Computed values

[GGA-PBEsol] monoclinic InSc2YN4 in #10, +2.25% (001) biaxial strain: lattice constant a = 5.739 Å, cell parameter along the b axis = 3.343 Å, lattice constant c = 5.640 Å, density = 5.729 g/cm^3, mean distance to the closest neighbouring atom = 2.295 Å, shortest bond length from N to its first coordination sphere = 2.255 Å
[PBEsol+D3(BJ)] trigonal PbCdTe2 in #156: volume per atom = 38.5 A^3/atom
[optB88-vdW] cubic WS3 in #221, +4.5% (001) biaxial strain (remark: without LO-TO splitting): ω_max(Γ) = 370 1/cm
[LDA] rhombohedral GeSb2Se2Te2 in #166: volume per atom = 26.1 A^3/atom
[GGA-PBE] CaMg2PBi in P3m1 (remark: doubtful): electron band mass = 0.37 mₑ
[r2SCAN+rVV10] hexagonal SnIn2CuO6 in #187: net spin moment = 0.12 μB per atom
[PBE+D3(BJ)] monoclinic AgKH2O2 in #6 (remark: doubtful: it relaxed to a cell whose proportions differ from the given one's by over 8%): calculated smallest valence-to-conduction band gap at the same k-point = 1.145 eV
[GGA-PBEsol] tetragonal perovskite TiBaO3, [110]–[001] shear strain: +5.4% (remark: doubtful: the cells may differ in a second way, such as a distortion that only some of them made, so their differences needn't come from the stated change): lowest q = 0 optical phonon frequency ν_opt (minus sign if imaginary) = 154.7 1/cm, relative permittivity εr (electronic contribution, averaged over directions) = 5.906, n_avg (long-wavelength limit, mean over directions) = 2.430 [experimental value: unstrained TiBaO3 (P4mm): electronic permittivity = 5.76 (square of refractive index), refractive index = 2.4 (average index)]
[vdW-DF-cx] orthorhombic Cr3LiO8 in #58 (remark: not the ground state): net spin moment = 0.25 μB per atom
[GGA-PBEsol] trigonal Mn2ScInO6 in #164, -3.6% (0001) biaxial strain (remark: doubtful): electronic density of states near the Fermi level (within about 0.2 eV) = 0.150 states/eV per atom, spin polarization around the Fermi energy = -35.10 %
[PBE+D3(BJ)] monoclinic ordered Mg0.5Zn0.5Cl2 in #10: ΔHf = -1.59 eV/atom
[rev-vdW-DF2] As2AlB3N6 in P3m1, at 1 GPa: volume per atom = 10.6 A^3/atom
[SevenNet-l3i5 (machine-learned potential)] orthorhombic NiCoIrSi6 in #44: compression modulus = 154 GPa
[GW (G₀W₀@PBEsol)] tetragonal CaF2 in #136: calculated smallest valence-to-conduction band gap at the same k-point = 10.32 eV [experimental value: CaF2 (Fm-3m): smallest direct gap = 12.1 eV (far-UV reflectance)]
[GGA-PBE] hexagonal Nb4P2O in #187: volume per atom = 16.0 A^3/atom
[r²SCAN] monoclinic SnPdCuAg in #6, -1.2% (100) biaxial strain: lattice constant a = 5.112 Å, cell parameter along the b axis = 4.466 Å, lattice constant c = 5.669 Å, density = 10.18 g/cm^3, mean distance to the closest neighbouring atom = 2.727 Å, shortest bond length from Cu to its first coordination sphere = 2.713 Å
[GFN1-xTB (tight binding)] RuCoNi2Si8 in Cmmm, +1.5% biaxial strain in the (001) plane: volume per atom = 15.0 A^3/atom
[r2SCAN0] hexagonal AuRb5Se3 in #189: calculated smallest valence-to-conduction band gap at the same k-point = 2.310 eV
[GGA-PBEsol] orthorhombic AlGaInAs3 in #31: calculated bandgap energy = 0.59 eV
[GGA-PBE] tetragonal ordered NiZnP0.5As0.5 in #99: volume per atom = 13.7 A^3/atom
[GGA-PBEsol] BiSbS3, two-dimensional structure, both in-plane lattice constants changed by +1.6%: mean distance to the closest neighbouring atom = 2.552 Å, distance between the outermost atomic planes = 6.509 Å, shortest bond length from S to its first coordination sphere = 2.475 Å, longest S–neighbour distance in the first coordination sphere = 2.655 Å
[GGA-PBE] trigonal ordered Al0.25Ga0.75N in #156: calculated smallest valence-to-conduction band gap at the same k-point = 2.456 eV [experimental value: Al0.25Ga0.75N (alloy, P63mc): band gap = 3.95 eV (film, 106 nm, 300 K, spectroscopic ellipsometry)]
[GGA-PBEsol] BiNaCl4, two-dimensional structure, both in-plane lattice constants changed by +1%: calculated bandgap energy = 2.74 eV
[PBEsol0] B20 CoSi in #198, -0.5% (001) biaxial strain: calculated bandgap energy = 0.81 eV
[r2SCAN+D3(BJ)] trigonal Al4N3As in #156 (remark: doubtful: the cells may differ in a second way, such as a distortion that only some of them made, so their differences needn't come from the stated change): electronic density of states near the Fermi level (within about 0.4 eV) = 0.143 states/eV per atom
[r²SCAN] wurtzite BP in #186, +1% (0001) biaxial strain: lattice constant a = 3.220 Å, lattice constant c = 5.286 Å, density = 2.924 g/cm^3, mean distance to the closest neighbouring atom = 1.973 Å, shortest bond length from P to its first coordination sphere = 1.973 Å, longest P–neighbour distance in the first coordination sphere = 1.982 Å [experimental value: unstrained BP (sphalerite, F-43m): density = 2.9 g/cm³ (low-temperature form)]
[GGA-PBEsol] trigonal Al2InScO6 in #164, -1% uniaxial strain parallel to [11-20]: volume per atom = 10.6 A^3/atom
[LDA (VWN)] Ta2VO6 in P42/mnm, spins ferromagnetic: net spin moment = 0.31 μB per atom
[LDA] rhombohedral Al2Cu3Pt3 in #166: calculated bandgap energy = 0.00 eV
[HSE06@PBE] Al3InAs4 in P-43m, -0.5% uniaxial strain along [110]: calculated smallest valence-to-conduction band gap at the same k-point = 1.878 eV
[GGA-PBE] L12 Pt3Sc in #221, in the TiPt3 lattice (remark: without LO-TO splitting): ω_max(Γ) = 245 1/cm
[PET-OMat-S (machine-learned potential)] hcp Cu in #194: single-crystal elastic constant C44 = 40.96 GPa